1. HfTiN2 (R3m): DFT-PBEsol cell volume per atom 13.1 Å3/atom
2. CoCu2 (Fm-3m, #225): EAM (force field) cell volume per atom 14.2 Å3/atom
3. FePI (Pmn2_1, #31), +2% uniaxial strain along [010]: GW (G₀W₀@PBE) computed E_gap 0.63 eV
4. HgO (P3_221, #154): vdW-DF-C09 cell volume per atom 14.4 Å3/atom [observed: HgO (Imm2): volume = 16.13 Å³/atom (diffraction)]
5. YCo3AlSi (P6_3/mmc, #194): MACE-MPA-0 (machine-learned potential) lowest zone-center optical phonon frequency (negative if imaginary) 30.99 cm-1
6. CsRb5Au2Ge8 (Pmm2): DFT-PBEsol (remark: doubtful) orientationally averaged effective hole mass (harmonic average) 0.473 m0
7. KCaCO3F (P-6m2, #187): DFT-r2SCAN a-axis lattice constant 5.086 Å, unit-cell edge length c 4.468 Å, density ρ 2.624 g/cm^3, mean NN distance 1.772 Å [observed: a = 5.097, c = 4.455 Å]
8. Tl3SbS3 (R3m, #160), +1.5% uniaxial strain along [11-20]: DFT-PBEsol (remark: doubtful) ε_s 25.1
9. La2FeAlO6 (Fm-3m), at 6 GPa: PBE+U maximum site-projected spin moment 4.304 Bohr magnetons
10. CdZnO2 (R3m, #160), -1.5% biaxial strain in the (10-10) plane: RPBE (remark: doubtful: the gap is so narrow that the bands may be crossed or inverted) computed minimum direct energy gap 0.078 eV
11. BaSrHf2O6 (P4/mmm, #123): DFT-PBE a-axis lattice constant 4.180 Å, unit-cell edge length c 8.360 Å, density ρ 7.707 g/cm^3, mean NN distance 2.254 Å
12. AuAsO2 (R-3m, #166), on the lattice of AuSbO2: DFT (LDA) computed E_gap 0.00 eV